| formula | symmetry | case | theory | result | lab value |
|---|---|---|---|---|---|
| MgCd3Zn2Te6 | P3m1, No. 156 | under biaxial strain of -2% in the (0001) plane | PBEsol | ε_⊥ (normal to the (0001) plane) 1.427 % | - |
| MgS | F-43m | +0.75% uniaxial strain along [111] | GW (G0W0 from LDA) | calculated minimum direct energy gap 5.012 eV | - |
| AuAlTe2 | I4/mcm, No. 140 | - | PBE | calculated energy gap 0.00 eV | - |
| Bi2STe2 | R3m, No. 160 | - | PBE+D3(BJ) | atomic volume 30.5 Å^3/atom | Bi2STe2 (R-3m): volume = 32.29 Å³/atom (diffraction) |
| Zr4Co7Ge6 | Im-3m, No. 229 | - | PET-OMat-S (machine-learned potential) | atomic volume 14.4 Å^3/atom | - |
| AuGaSe2 | P3m1, No. 156 | - | PW91 | atomic volume 26.8 Å^3/atom | - |
| HfSiC2 | P63mc, No. 186 | - | PBEsol | electron effective mass m* 0.49 m₀ | - |
| Li2SbPO6 | R-3, No. 148 | - | r²SCAN+rVV10 | enthalpy of formation -2.02 eV atom⁻¹ | - |
| BAlNAs | Pmc21, No. 26 | - | PBEsol | Voigt–Reuss–Hill shear modulus 67.57 GPa; E_Hill 176.2 GPa; Poisson's ratio (Voigt–Reuss–Hill average) 0.304; speed of sound (longitudinal, polycrystalline) 7.513 km s⁻¹; polycrystalline shear wave velocity 3.988 km s⁻¹; elastic-constant Debye temperature T_D 573.5 K | - |
| TlGaAs2 | P4/mmm, No. 123 | - | PBEsol | atomic volume 21.5 Å^3/atom | - |
| Rb2CuAsCl6 | P-3m1, No. 164 | - | PBEsol | atomic volume 25.4 Å^3/atom | - |
| MnO | R-3m | - | WC | net spin moment 0.00 μB per atom | - |
| Mn2NCl | Pm, No. 6 | - | PBEsol | D_calc 4.953 g/cm^3; nearest-neighbor distance averaged over all atoms 1.986 Å; a-axis lattice constant 5.556 Å; b lattice parameter 3.164 Å; unit-cell edge length c 6.080 Å; angle between the a and c axes of the conventional cell 91.91 ° | - |
| YScAl2N4 | Cmmm, No. 65 | under 4 GPa | PBE | maximum distance from Al to its first-shell neighbors 2.223 Å; volume strain ε_V -1.976 % | - |
| Pr2RhNi2Ga9 | Cmcm, No. 63 | - | PBE | enthalpy of formation -0.56 eV atom⁻¹ | - |
| ordered InP0.25As0.75 | I-42m, No. 121 | - | LDA | atomic volume 27.1 Å^3/atom | - |
| CsO3Cl | Pnma, No. 62 | - | HSE06@PBE | calculated minimum direct energy gap 7.321 eV | - |
| MgMn2Se3 | Cmcm, No. 63 | under biaxial strain of +3% in the (001) plane | LDA | net spin moment 0.00 μB per atom | - |
| TaTe2 | P63/mmc, No. 194 | - | PBE+D3(BJ) | near-Fermi-level density of states (DOS, window half-width ≈ 0.2 eV) 0.922 states/eV per atom | - |
| ordered CdTe0.25S0.75 | P-43m, No. 215 | +0.8% axial strain in the [111] direction | Stillinger-Weber (force field) | lowest zone-center optical phonon frequency (negative if imaginary) 102.5 cm⁻¹ | - |
| AlSiGeTaO8 | I-4m2, No. 119 | under biaxial strain of +0.5% in the (001) plane | GLLB-SC | hole conductivity effective mass (directional harmonic mean) 1.649 m₀ | - |
| ordered ZnSe0.5Te0.5 | P3m1, No. 156 | - | PBE | enthalpy of formation -0.56 eV atom⁻¹ | - |
| V2SiC | P4/mmm | - | PET-OMAD-S (machine-learned potential) | enthalpy of formation 0.15 eV atom⁻¹ | - |
| BiOBr | Pnma, No. 62 | under biaxial strain of +2.25% in the (001) plane | PET-OMat-S (machine-learned potential) | atomic volume 24.0 Å^3/atom | unstrained BiOBr (P4/nmm): volume = 20.64 Å³/atom (diffraction) |